Simulation summary

Sc₂Fe₃Si (scandium iron silicide) (space group P6₃/mmc), double counting: fixed, kelvin: 600
functional: r2SCAN+DMFT at 600 K with a fixed double counting, paramagnetic
charge gap of the paramagnetic DMFT solution: 0.0 eV

Fe₃GaGe₂ (iron gallium germanide) (space group P6/mmm), double counting: fixed, kelvin: 600
functional: r2SCAN+DMFT at 600 K with a fixed double counting, paramagnetic
charge gap of the paramagnetic DMFT solution: 0.0 eV
largest PM-state long-lived site magnetic moment along one axis calculated with DMFT: 1.22 μB
maximum instantaneous local moment along a single axis (DMFT): 2.03 μB

MnCoP (manganese cobalt phosphide) (space group Pnma), double counting: fixed, kelvin: 600
functional: r2SCAN+DMFT at 600 K with a fixed double counting, paramagnetic
charge gap of the paramagnetic DMFT solution: 0.0 eV
largest PM-state long-lived site magnetic moment along one axis calculated with DMFT: 2.44 μB
maximum instantaneous local moment along a single axis (DMFT): 2.91 μB

W2Co21B6 (space group Fm-3m), double counting: fixed, kelvin: 600
functional: r2SCAN+DMFT at 600 K with a fixed double counting, paramagnetic
charge gap of the paramagnetic DMFT solution: 0.0 eV

CsCl-type FeCo, double counting: fixed, kelvin: 600
functional: r2SCAN+DMFT at 600 K with a fixed double counting, paramagnetic
charge gap of the paramagnetic DMFT solution: 0.0 eV
largest PM-state long-lived site magnetic moment along one axis calculated with DMFT: 2.37 μB
maximum instantaneous local moment along a single axis (DMFT): 2.65 μB
measured: FeCo (phase not stated): band gap = 0 eV (metallic, no gap)

L21 Co₂MnAl, double counting: fixed, kelvin: 600
functional: r2SCAN+DMFT at 600 K with a fixed double counting, paramagnetic
charge gap of the paramagnetic DMFT solution: 0.0 eV
largest PM-state long-lived site magnetic moment along one axis calculated with DMFT: 3.17 μB
maximum instantaneous local moment along a single axis (DMFT): 3.41 μB

intermetallic Fe₇Ir (space group Im3̄m), double counting: fixed, kelvin: 600
functional: r2SCAN+DMFT at 600 K with a fixed double counting, paramagnetic
charge gap of the paramagnetic DMFT solution: 0.0 eV

MnNi15Zn4 (space group P4/mmm), double counting: fixed, kelvin: 600
functional: r2SCAN+DMFT at 600 K with a fixed double counting, paramagnetic
charge gap of the paramagnetic DMFT solution: 0.0 eV
largest PM-state long-lived site magnetic moment along one axis calculated with DMFT: 3.14 μB
maximum instantaneous local moment along a single axis (DMFT): 3.41 μB

CaCoAsH (space group P4/nmm), double counting: fixed, kelvin: 600
functional: r2SCAN+DMFT at 600 K with a fixed double counting, paramagnetic
charge gap of the paramagnetic DMFT solution: 0.0 eV
ratio of the DMFT effective mass to the band mass: 1.49
γ per formula unit (DMFT): 11.1 mJ/(mol K²)
largest PM-state long-lived site magnetic moment along one axis calculated with DMFT: 0.29 μB
maximum instantaneous local moment along a single axis (DMFT): 1.43 μB

D03 Fe₃Co (space group Fm3̄m), double counting: fixed, kelvin: 600
functional: r2SCAN+DMFT at 600 K with a fixed double counting, paramagnetic
charge gap of the paramagnetic DMFT solution: 0.0 eV
largest PM-state long-lived site magnetic moment along one axis calculated with DMFT: 2.06 μB
maximum instantaneous local moment along a single axis (DMFT): 2.47 μB

pyrochlore Lu₂Ru₂O₇, double counting: following, kelvin: 600
functional: r2SCAN+DMFT at 600 K, paramagnetic
charge gap of the paramagnetic DMFT solution: 0.0 eV
largest PM-state long-lived site magnetic moment along one axis calculated with DMFT: 1.63 μB
maximum instantaneous local moment along a single axis (DMFT): 2.04 μB

hcp cobalt metal (space group P6₃/mmc), double counting: fixed, kelvin: 600
functional: r2SCAN+DMFT at 600 K with a fixed double counting, paramagnetic
charge gap of the paramagnetic DMFT solution: 0.0 eV
measured: Co (P63/mmc): band gap = 0 eV (a metal, no gap)